Computed values

We ran rVV10 on C6H6In2Br2Se4 in P-1 (under 1 GPa) and found that its calculated E_gap is 2.4 eV.
When KH2PO4 in Fdd2 is calculated with HSE, the calculated E_gap is 7.3 eV. In the lab, KH2PO4 (tetragonal paraelectric, I-42d) shows a band gap of 7.6 eV.
We ran r²SCAN on V3Cr3Sb2 in R32 (under 10 GPa) and found that its calculated E_gap is 0.0 eV.
We ran RS-DDH on Cs3SbF6 in R3 and found that its calculated E_gap is 7.7 eV.
We ran HSE on Ba2MnWO6 in I4/mmm (remark: not the ground state) and found that its calculated E_gap is 2.6 eV.
We ran PBEsol+D3 on C10H10F4N2Zn in P21/c and found that its calculated E_gap is 2.5 eV.
We ran GLLB-SC on RuAsSe in P21 (+2% biaxial strain in the (001) plane) and found that its calculated E_gap is 1.4 eV.
When Cs2TlAlCl6 in Fm-3m (at the lattice parameters of Cs2TlRhCl6) is calculated with vdW-DF2, the calculated E_gap is 3.6 eV.
We ran GGA-PBEsol on Fe4Ir in I4/m ((100)-plane biaxial strain: +2.4%) and found that its calculated E_gap is 0.0 eV.
When SnBiS in C2/m (at 1.5 GPa) is calculated with vdW-DF-cx, the calculated E_gap is 0.0 eV.
When Ta5CoRu5Pt in Imm2 is calculated with PBEsol+DMFT, the calculated E_gap is 0.0 eV.
When Cu2HgGeS2Te2 in Fmm2 is calculated with HSE (remark: doubtful), the calculated E_gap is 0.5 eV.
We ran HSE on LaZrSbO6 in P312 and found that its calculated E_gap is 5.0 eV.
We ran GGA-PBEsol on RbAuF4 in P4/mmm and found that its calculated E_gap is 0.0 eV.
When MoMnNi2 in I4/mmm is calculated with GGA-PBEsol, the calculated E_gap is 0.0 eV.
When Ni12AlP3 in P4/mmm ((100)-plane biaxial strain: +0.8%) is calculated with HISS, the calculated E_gap is 0.0 eV.
When FeMn4In5 in P4/mmm is calculated with GGA-PBEsol, the calculated E_gap is 0.0 eV.
We ran rVV10 on C2H6Cd in P21/c and found that its calculated E_gap is 3.5 eV.
When Ra2LaOsO6 in Fm-3m (+3% biaxial strain in the (001) plane, other dimensions held) is calculated with HSE, the calculated E_gap is 1.9 eV.
We ran WC on BaLuTe2H in P4/mmm (on the lattice of BaLuTe2F) and found that its calculated E_gap is 0.9 eV.
When TiWO5 in Pmc21 (+1.5% axial strain in the [100] direction) is calculated with vdW-DF2, the calculated E_gap is 0.5 eV.
We ran GGA-PBEsol on Li3VO4 in I4/mmm (at the lattice parameters of Li3NbO4) (remark: doubtful: the gap is so narrow that the bands may be crossed or inverted) and found that its calculated E_gap is 0.1 eV. Experiment gives unstrained Li3VO4 (Pmn21) an optical gap of 3.87 eV (single crystal, UV-visible transmission edge).
When C20H14F4O4 in P-1 (under 0.5 GPa) is calculated with r2SCAN+D3(BJ), the calculated E_gap is 2.6 eV.
When TiCr5Al2 in P-4m2 (at the lattice parameters of TiCr5Ga2) is calculated with HSE, the calculated E_gap is 0.0 eV.
When PbGe7SeTe7 in Cm (-4.5% uniaxial strain along [100]) is calculated with HSE, the calculated E_gap is 0.7 eV.
When 1T-NbSe2 in P-3m1 (-2.4% axial strain in the [11-20] direction) is calculated with HSE06+D3(BJ), the calculated E_gap is 0.0 eV. In the lab, unstrained NbSe2 (P63/mmc) shows a band gap of 0 eV (a metal, no gap).
We ran HSE on Cd4S3Se in Pmm2 and found that its calculated E_gap is 0.7 eV.
We ran DSH on MgVO3 in Cmcm ((010)-plane biaxial strain: -1%) and found that its calculated E_gap is 7.0 eV.
We ran DFT-LDA on Ta2GaSe2 in R-3m and found that its calculated E_gap is 0.0 eV.
When C14H14Cl2N2OHg in P-1 is calculated with HSE06+D3, the calculated E_gap is 2.9 eV.
When ZrGa3 in I4/mmm is calculated with HSE, the calculated E_gap is 0.0 eV.
When Sn2PtSe6 in C2/m ((001)-plane biaxial strain: -1%) is calculated with DFT-LDA, the calculated E_gap is 0.4 eV.